| Crystal | Symmetry | System | experiment | Method | Formation energy per atom [eV atom⁻¹] |
|---|---|---|---|---|---|
| ZrMo2O7 | P21/c | - | - | r²SCAN+rVV10 | -2.59 |
| Cu2La2O5 | #59 | - | - | r²SCAN+U | -2.42 |
| 2H-NbS2 | P63/mmc | - | NbS2 (phase not stated): formation enthalpy -356 kJ/mol (298.15 K) | r²SCAN+rVV10 | -1.23 |
| GaPtSi2 | #139 | - | - | DFT (r2SCAN) | -0.12 |
| MoIrO5 | #15 | - | - | r²SCAN+rVV10 | -1.44 |
| TaNb2Se5 | Cmcm | - | - | r²SCAN+rVV10 | -1.01 |
| ZrMnSe3 | #148 | - | - | r²SCAN+rVV10 | -1.26 |
| NiSiB2O6 | #148 | - | - | r²SCAN+U | -2.47 |
| La8Ag35In13 | Pm | no spin | - | DFT (r2SCAN) | -0.27 |
| Mg5La3Ca | #194 | - | - | DFT (r2SCAN) | 0.02 |
| Al2WAs4 | #194 | - | - | r²SCAN+rVV10 | -0.13 |
| ZrS2 | #11 | non-spin-polarized | ZrS2 (P-3m1): formation enthalpy -1.956 eV/atom (298 K) | r²SCAN+rVV10 | -1.79 |
| Sc2TiSnO6 | P21/m | - | - | r²SCAN+rVV10 | -3.19 |
| Mo3Te5 | R-3m | - | - | r²SCAN+rVV10 | -0.26 |
| MoF5 | #12 | - | formation enthalpy -1387 kJ/mol (alkaline hydrolysis calorimetry) | r²SCAN+U+rVV10 | -2.62 |
| La4H7 | #215 | - | - | DFT (r2SCAN) | -0.68 |